Simulation summary

Crystal	Symmetry	System	Theory	Average volume per atom [Å3/atom]	lab value
Pt2Ni3Pb4	P3m1	-	r2SCAN	19.0	-
orthorhombic copper cadmium germanium sulfide	-	under uniaxial strain of -0.8% in the [001] direction	PBEsol	19.3	unstrained Cu2CdGeS4 (Pmn21): volume = 19.85 Å³/atom (diffraction)
Mg4Zn2S3Te3	P3m1	-	PET-OMat-S+D3(BJ) (machine-learned potential)	25.9	-
Cs2SiH6	Fm-3m	-	PBEsol	16.0	-